DFT results

formula  symmetry  method  result  experiment
Ag₂FeO₃  C2/m  PBE+U  maximum magnetic moment on an individual atom 3.89 μ_B; saturation magnetization 0.00 T; unsigned degree of spin polarisation at E_F 0.0 %; lowest energy among non-FM spin configurations, referenced to FM -25 meV per magnetic atom  -
ferric arsenate (FeAsO₄)  Pc  r2SCAN+U  maximum magnetic moment on an individual atom 3.84 μ_B; saturation magnetization 0.00 T; lowest energy among non-FM spin configurations, referenced to FM -11 meV per magnetic atom  FeAsO4 (P21/c): ordered moment = 4.01 μB (for Fe, 4.2 K, time-of-flight neutron powder diffraction)